{"formula": "monoclinic V₂GaCl₆", "sg": "C2/m", "xc": "r2SCAN+rVV10", "length of lattice vector a [angstrom]": 11.51, "b-axis length [angstrom]": 3.630, "length of lattice vector c [angstrom]": 10.37, "crystal density [g cm⁻³]": 3.152, "average distance from each atom to its closest neighbor [angstrom]": 2.449, "cell angle beta (conventional cell) [deg]": 110.8}
{"formula": "tetragonal BaCdBiH", "sg": "P4/nmm", "case": "lattice parameters set to BaCdBiF values", "xc": "optB86b-vdW", "remark": "doubtful: the gap is so narrow that the bands may be crossed or inverted", "calculated smallest valence-to-conduction band gap at the same k-point [eV]": 0.101}
{"formula": "orthorhombic Ti₅Ru₆", "sg": "Immm", "xc": "r²SCAN", "length of lattice vector a [angstrom]": 4.283, "b-axis length [angstrom]": 6.074, "length of lattice vector c [angstrom]": 12.75, "crystal density [g cm⁻³]": 8.465, "average distance from each atom to its closest neighbor [angstrom]": 2.588, "shortest Ru–X distance (X in the first shell) [angstrom]": 2.553}
{"formula": "MgFePd6", "sg": "P4/mmm", "case": "+2% biaxial strain in the (001) plane", "xc": "PET-OMat-S (machine-learned potential)", "strain energy per atom [meV/atom]": 4.086, "mean in-plane stress σ∥ (positive = tensile) [GPa]": 2.130}
{"formula": "orthorhombic copper germanium sulfide", "sg": "Imm2", "case": "(100) plane strained biaxially by +1.5%", "xc": "r²SCAN", "V/N [Å3/atom]": 18.6}
{"formula": "rhombohedral MnFeCo₄Ga₂", "sg": "R3m", "case": "+3.6% biaxial strain parallel to (112̄0), zero out-of-plane strain", "xc": "r²SCAN", "net magnetic moment μ [μB/atom]": 1.32}
{"formula": "orthorhombic CdSnO₂", "sg": "Pmm2", "case": "pressure: 8 GPa", "xc": "HISS", "calculated energy band gap [eV]": 1.04}
{"formula": "MnIr3", "sg": "Pm-3m", "xc": "GGA-PBEsol", "net magnetic moment μ [μB/atom]": 0.50}
{"formula": "Sr2Ni6Sn", "sg": "C2/m", "case": "+1% uniaxial strain along [100]", "xc": "HSE", "calculated energy band gap [eV]": 0.00}
{"formula": "tetragonal Ta₂CoIrSi₂", "sg": "P4̄m2", "xc": "mBJ", "calculated smallest valence-to-conduction band gap at the same k-point [eV]": 1.133}
{"formula": "FeCoRuGe", "sg": "P3m1", "case": "P3m1 order with 33% unlike pairs", "xc": "r²SCAN", "formation energy [eV atom⁻¹]": -0.21}
{"formula": "ScNbF8", "sg": "Amm2", "xc": "PET-MAD-S 1.6+D3(BJ) (machine-learned potential)", "bulk modulus K [GPa]": 44}
{"formula": "monoclinic C₅H₁₀N₂O₆", "sg": "P2₁", "case": "pressure: 6 GPa", "xc": "rVV10", "remark": "doubtful: the cell isn't fully relaxed", "calculated energy band gap [eV]": 4.54}
{"formula": "monoclinic Y₂TiMoCSi₂", "sg": "Cm", "xc": "PET-OMat-S (machine-learned potential)", "bulk modulus K [GPa]": 121}
{"formula": "tetragonal Ir₃NiSi₂", "sg": "I4̄2d", "xc": "MACE-MPA-0 (machine-learned potential)", "vt (polycrystal) [km/s]": 2.468, "elastic Debye temperature θD [K]": 338.2}
{"formula": "orthorhombic Cs₄Ag₂AsSb", "sg": "Amm2", "xc": "GGA-PBEsol", "remark": "doubtful", "conduction-band effective mass [m_0]": 0.43}
{"formula": "ZrPdGe", "sg": "P63mc", "xc": "DFT-LDA", "density of states within about 0.2 eV of the Fermi energy [states/eV per atom]": 0.289}
{"formula": "purple plague (AuAl₂)", "case": "sheared by +3% between the [001] and [110] axes", "xc": "r²SCAN", "density of states within about 0.2 eV of the Fermi energy [states/eV per atom]": 0.293, "mean Fermi speed [10⁵ m/s]": 11.01, "strain energy per atom [meV/atom]": 2.428, "stress in shear [GPa]": 1.541}
{"formula": "zinc blende mercury sulfide", "measured": "formation enthalpy -54 kJ/mol (black, cubic, 298 K)", "xc": "MACE-MPA-0 (machine-learned potential)", "formation energy [eV atom⁻¹]": -0.14}
{"formula": "cubic AgAl", "sg": "P2₁3", "xc": "HISS+SOC", "calculated energy band gap [eV]": 0.00}
{"formula": "orthorhombic WAlO₄", "sg": "Cmmm", "measured": "WAlO4 (C2/m): volume 9.78 Å³/atom (diffraction)", "xc": "PET-MAD-S 1.6 (machine-learned potential)", "V/N [Å3/atom]": 9.9}
{"formula": "Fe4Ir2GaSi", "sg": "P-4m2", "xc": "PET-OMat-S (machine-learned potential)", "bulk modulus K [GPa]": 184}
{"formula": "trigonal NaMgAsI₆", "sg": "P312", "xc": "GGA-PBEsol", "remark": "without LO-TO splitting", "highest optical phonon frequency at Γ [cm-1]": 230}
{"formula": "PNbO4", "sg": "C2/c", "xc": "r²SCAN", "remark": "doubtful: two programs disagree under PBEsol", "average P-site bond length (8 nearest neighbors) [angstrom]": 2.842}